DFT results

CaMg2Bi2 in P-3m1 was studied in GW (G0W0 from PBEsol), where its calculated band gap equals 1.0 eV.
Within HSE06@PBE, delafossite AgInO2 in R-3m (at 10 GPa) is found to have a calculated band gap of 1.7 eV. Experiment gives AgInO2 (R-3m) at ambient pressure an optical gap of 1.9 eV (optical onset).
Within GGA-PBEsol, PtS (platinum(II) sulfide) in P4₂/mmc (-4.5% biaxial strain in the (001) plane) is found to have a calculated band gap of 0.2 eV. When unstrained PtS (P42/mmc) is measured, the band gap is 0.64 eV (thermal gap).
Within GGA-PBEsol, Cs4ClF3 in Pm-3m is found to have a calculated band gap of 4.9 eV.
rock-salt CaS in Fm-3m was studied in GW (G0W0 from PBEsol), where its calculated band gap equals 3.9 eV. Measurements on it find a band gap of 4.41 eV.
beta-AgI in P63mc (at 1 GPa) was studied in r2SCAN meta-GGA, where its calculated band gap equals 1.8 eV. Measurements on AgI (P63mc) at ambient pressure find a band gap of 2.8 eV.
Within GW (G0W0 from PBE), zinc-blende CdTe in F-43m is found to have a calculated band gap of 1.4 eV. In the lab, it shows a band gap of 1.5 eV (zinc blende).
Within GGA-PBEsol, BeSTe₄ in I4̄ is found to have a calculated band gap of 0.0 eV.
Within HSE03, NbTiCN in P3m1 is found to have a calculated band gap of 0.0 eV.
Nb₂InC (niobium indium carbide) in P6₃/mmc (on the lattice of Nb2AlC) was studied in GGA-PBEsol, where its calculated band gap equals 0.0 eV. When unstrained Nb2InC (P63/mmc) is measured, the band gap is 0 eV (a metal, no gap).
Within GGA-PBE, zinc-blende boron phosphide in F4̄3m is found to have a calculated band gap of 1.3 eV. Measurements on it find a band gap of 2.0 eV (300 K).
Within HSE06@PBE, alpha-cesium bifluoride in I4/mcm is found to have a calculated band gap of 8.7 eV.